Calculated properties

PET-OMAD-S+D3(BJ) (machine-learned potential) predicts that α-Bi2Se3 (-3% axial strain in the [0001] direction) has an average volume per atom of 26 Å³ per atom. In experiments on unstrained Bi2Se3 (R-3m), the volume is 28.38 Å³/atom (diffraction).
PET-MAD-S 1.6 (machine-learned potential) gives KLi2F3 (Immm, #71) (under biaxial strain of +0.8% in the (010) plane) an average volume per atom of 11 Å³ per atom.